1. kotulskite (PdTe) (P63/mmc): WC (remark: doubtful: it includes the strain energy of another functional's geometry) energy of formation -0.35 eV per atom [expt.: formation enthalpy = -39 kJ/mol, or -0.2 eV/atom (298 K)]
2. WMoTe4 (Pmn21), sheet, 1 layer: PBE density of states within about 0.2 eV of the Fermi level 0.194 states/eV per atom
3. W3Ge2Si4 (C2/m): rev-vdW-DF2 density of states within about 0.4 eV of the Fermi level 0.186 states/eV per atom
4. Sr2GaSbO6 (I4/m), (100) surface, 8.3 Å film: PBEsol electron affinity 4.82 eV
5. SnSi3Ge2C2 (Cm): PBE (remark: doubtful: it includes the strain energy of another functional's geometry) energy of formation 0.46 eV per atom
6. LiAsSe2 (C2/m), Se_As^{0} center, 32-atom supercell, elemental reference states: r2SCAN+rVV10 defect formation energy 0.85 eV
7. A15 Zr3Sn (Pm-3n), v_Sn^{0} center, 32 atoms per supercell: PBEsol density of states within about 0.4 eV of the Fermi level 1.280 states/eV per atom
8. Pb6S5Se (P-3m1), Se_S^{0} center (site 2 of 3), 36 atoms per supercell: PBEsol mean outward shift of the defect site's first shell of neighbours 0.060 Å, largest shift of a host atom 0.060 Å
9. β-Mn2V2O7, In_Mn center, sublattice concentration 1/6: PBE (remark: not the ground state) net spin moment of the cell 26 μB, largest spin moment on one atom 3.820 μB
10. LaAu (Cmcm): r2SCAN energy of formation -0.92 eV per atom
11. KMgBi (P4/nmm), (100) facet, film thickness 4.9 Å: HSE06@PBE calculated band gap 1.20 eV [expt.: bulk KMgBi (P4/nmm): band gap = 0.02 eV (single crystal, 5.2 K, scanning tunnelling spectroscopy)]
12. HfZrO4 (P21), (100) facet, film thickness 15.3 Å: HSE06@PBE calculated band gap 5.37 eV
13. GaAl2Sb3 (I-4m2), Se_Sb center (next to 4 Al), sublattice concentration 1/15: PBEsol calculated widest gap near the Fermi level 0.542 eV, calculated gap between filled and empty levels 0.000 eV
14. Ga4Al2N4SbP (Cm): LDA (remark: doubtful: it includes the strain energy of another functional's geometry) energy of mixing from Ga2AlN2P and Ga2AlN2Sb in the Cm structure 39.37 meV/atom
15. In2Ga2AlAs5 (Cm), As_i^{0} center, 30-atom supercell, elemental reference states: PBE+D3(BJ) (remark: doubtful: it includes the strain energy of another functional's geometry) defect formation energy 2.83 eV
16. BiSbTe3, sheet: HSE06@PBE calculated band gap 1.20 eV
17. PdAu (R-3m), (11-20) surface, 5.6 Å film: rSCAN calculated band gap 0.00 eV
18. rutile MoO2 (P42/mnm), (001) surface, 4.7 Å film: PBEsol (remark: doubtful: the cells may differ in a second way, such as a distortion that only some of them made, so their differences needn't come from the stated change) surface energy 1.48 J/m²
19. W2Se3Te, 2D form: PBEsol (remark: doubtful) ionization potential 4.81 eV
20. SnGeSi4 (P-1), neutral Ge vacancy, 36-atom cell: vdW-DF-cx calculated gap between filled and empty levels 0.000 eV
21. Si2CGe (R3m), (11-20) facet, film thickness 10.0 Å: PBEsol work function 4.50 eV
22. sulvanite Cu3NbS4, Cl_S center, with 12.5% chlorine: PBEsol lattice constant a 5.441 Å, mean distance from the doped site to its 4 nearest neighbours 2.741 Å, change in volume per atom 1.066 %
23. SrSnP (P4/nmm): SevenNet-l3i5 (machine-learned potential) volume 29.1 Å³ per atom
24. LuGaB4 (Cmmm): PBEsol energy of formation -0.31 eV per atom